First-principles data

| crystal | symmetry | system | method | volume per atom [Å3/atom] | measured |
|---|---|---|---|---|---|
| AgGa4Ni | P4/mmm, no. 123 | -1% uniaxial strain along [001] | PET-OMat-S (machine-learned potential) | 17.6 | - |
| PdPt5 | C2/m | at 5 GPa | MACE-MPA-0 (machine-learned potential) | 15.3 | - |
| Al8AsN2P4Sb | Fmm2, no. 42 | +4.5% uniaxial strain along [001] | DFT (r2SCAN) | 18.8 | - |
| AgLi2Sb | Amm2, no. 38 | - | PET-MAD-S 1.6 (machine-learned potential) | 24.9 | AgLi2Sb (F-43m): volume 17.83 Å³/atom (diffraction) |
| chalcopyrite GeMgP2 | - | - | hybrid DFT (HSE06) | 22.0 | - |
| ordered Nb0.5Ta0.5 | Cmmm, no. 65 | - | mBEEF | 17.4 | - |
| O6Ru2Sr | P6_3/mcm, no. 193 | - | DFT (r2SCAN) | 13.7 | - |
| Ge2In2O5 | P-3m1, no. 164 | - | rev-vdW-DF2 | 13.6 | - |